{"formula": "NbW3S8", "sg": "Imm2", "case": "-3% biaxial strain in the (010) plane", "xc": "GFN1-xTB (tight binding)", "density of states within about 0.4 eV of the Fermi energy [states/eV per atom]": 0.368, "strain-induced change in total energy [meV atom⁻¹]": 21.08, "mean in-plane stress (negative in compression) [GPa]": -7.138}
{"formula": "monoclinic zirconium dioxide", "sg": "P21/c", "case": "-1.5% biaxial strain in the (010) plane, other dimensions held", "xc": "rigid-ion Morse (force field)", "strain-induced change in total energy [meV atom⁻¹]": 6.418, "mean in-plane stress (negative in compression) [GPa]": -6.163}
{"formula": "Cd2InVO6", "sg": "C2/m", "xc": "DFT-PBEsol", "remark": "doubtful", "hole effective mass mh* harmonically averaged over directions [mₑ]": 1.969}
{"formula": "ordered Sn0.5Si0.5S2", "sg": "C2", "xc": "DFT-PBEsol", "me* [mₑ]": 0.64}
{"formula": "TaNb2AsP2", "sg": "Cm", "xc": "PET-OMat-S (machine-learned potential)", "V/N [Å³/atom]": 16.6}
{"formula": "potassium arsenide", "sg": "Fm-3m", "xc": "PET-MAD-S 1.6 (machine-learned potential)", "V/N [Å³/atom]": 32.7, "experimental value": "K3As (P63/mmc): volume 36.99 Å³/atom (diffraction)"}
{"formula": "LiAg3Cl2Br2", "sg": "P4mm", "xc": "DFT-PBE", "V/N [Å³/atom]": 22.9}
{"formula": "WVO4", "sg": "P21/c", "case": "no spin", "xc": "DFT-r2SCAN", "density of states within about 0.4 eV of the Fermi energy [states/eV per atom]": 0.563}
{"formula": "Ti4Co5Ni", "sg": "P4/mmm", "xc": "DFT-r2SCAN", "magnetic moment per atom [μ_B/atom]": 0.55}
{"formula": "GaSbSe3", "case": "nanosheet, +3% biaxial strain in its plane", "xc": "DFT-PBE", "vacuum work function [eV]": 4.30}
{"formula": "Sr2TiMnO6", "sg": "P4/mmm", "xc": "DFT-PBEsol", "remark": "not the ground state", "V/N [Å³/atom]": 11.3}
{"formula": "Cu3Sn4O12", "sg": "Im-3", "xc": "SevenNet-l3i5 (machine-learned potential)", "V/N [Å³/atom]": 12.0}
{"formula": "Ti2N2ClBr", "sg": "Pmm2", "xc": "PBE+D2", "remark": "doubtful: it includes the strain energy of another functional's geometry", "ΔHf [eV/atom]": -1.60}
{"formula": "hexagonal yttrium oxysulphide", "sg": "P-3m1", "xc": "DFT-PBE", "calculated energy band gap [eV]": 3.00, "experimental value": "band gap 4.6 eV"}
{"formula": "hcp lanthanum", "xc": "DFT-r2SCAN", "remark": "doubtful", "mean Fermi velocity ⟨vF⟩ [10⁵ m/s]": 3.570}
{"formula": "KLaNBr", "sg": "R3m", "case": "+0.8% biaxial strain in the (11-20) plane", "xc": "PET-OMat-S+D3(BJ) (machine-learned potential)", "strain-induced change in total energy [meV atom⁻¹]": 0.740, "mean in-plane stress (negative in compression) [GPa]": 0.596}
{"formula": "KSrHfBiO6", "sg": "P42/mmc", "xc": "LAK", "me* [mₑ]": 0.31}
{"formula": "Cs5RbBr6", "sg": "P2/m", "xc": "DFT-HSE06", "calculated minimum direct band gap [eV]": 5.394}
{"formula": "Hf6AlSiC4", "sg": "P-6m2", "xc": "DFT-PBE", "V/N [Å³/atom]": 15.0}
{"formula": "FeCu3", "sg": "P4/mmm", "case": "-1.2% biaxial strain in the (001) plane", "xc": "PET-OMat-S (machine-learned potential)", "remark": "doubtful", "strain-induced change in total energy [meV atom⁻¹]": 1.088, "mean in-plane stress (negative in compression) [GPa]": -1.274}
{"formula": "Ti2CSi", "sg": "Pmc21", "xc": "DFT-PBEsol", "V/N [Å³/atom]": 11.6}
{"formula": "Mg2Sn2Se3S", "sg": "I4/mmm", "case": "at 1 GPa", "xc": "HSEsol", "calculated energy band gap [eV]": 0.00}
{"formula": "AlAg", "sg": "R-3m", "case": "on the lattice of AlCu", "xc": "DFT (LDA)", "density of states within about 0.2 eV of the Fermi energy [states/eV per atom]": 0.312}
{"formula": "ordered In0.5Al0.5N", "sg": "P4/mmm", "xc": "DFT-PBEsol", "K0 [GPa]": 212}